* Co2SrGe2 (space group I4/mmm): PBEsol volume per atom 17 Å3/atom
* WV2Ge6 (space group C222): PBE volume per atom 15 Å3/atom
* ZnLi2Ge (space group F-43m): PBEsol volume per atom 14 Å3/atom [experiment: volume = 14.28 Å³/atom (diffraction)]
* alpha-Bi2Pd (space group C2/m): SevenNet-l3i5 (machine-learned potential) volume per atom 26 Å3/atom [experiment: volume = 24.95 Å³/atom (diffraction)]